First-principles data

| Crystal | Symmetry | Case | measured | Method | Remark | Result |
|---|---|---|---|---|---|---|
| SrCdAsI | R-3m | +1% biaxial strain in the (0001) plane | - | r2SCAN+D3(BJ) | without LO-TO splitting | highest phonon wavenumber at q = 0 (without LO–TO splitting) 181 1/cm |
| ordered GeS0.5Te1.5 | Cm, #8 | - | - | LDA | - | electronic DOS in a window of about ±0.2 eV centered on the Fermi energy 0.303 states/eV per atom |
| NaHF2 | Pnnm | - | NaHF2 (R-3m): volume 11.98 Å³/atom (diffraction) | r2SCAN | - | atomic volume 10.9 Å^3/atom |
| HfIrPdIn | F-43m, #216 | - | - | AM05 | - | electronic DOS in a window of about ±0.2 eV centered on the Fermi energy 0.571 states/eV per atom; Fermi velocity averaged over the Fermi surface 4.815 10⁵ m/s |
| Cd3Zn3S2Te4 | Cm, #8 | - | - | GW (G0W0 from r2SCAN) | - | calculated E_gap 1.20 eV |
| PbCl4 | I-42m, #121 | - | - | HSE06+BSE | - | binding energy E_b of the lowest-energy direct exciton 2.078 eV; lowest optically allowed excitonic transition energy 1.709 eV |
| YScTe | P4/nmm | - | - | rSCAN | doubtful: it includes the strain energy of another functional's geometry | formation energy -1.03 eV atom⁻¹ |
| ordered Hf0.5Zr0.5B2 | Pmmm, #47 | periodic 1/1 multilayer | - | HSE06 | doubtful: it includes the strain energy of another functional's geometry | formation energy -1.10 eV atom⁻¹ |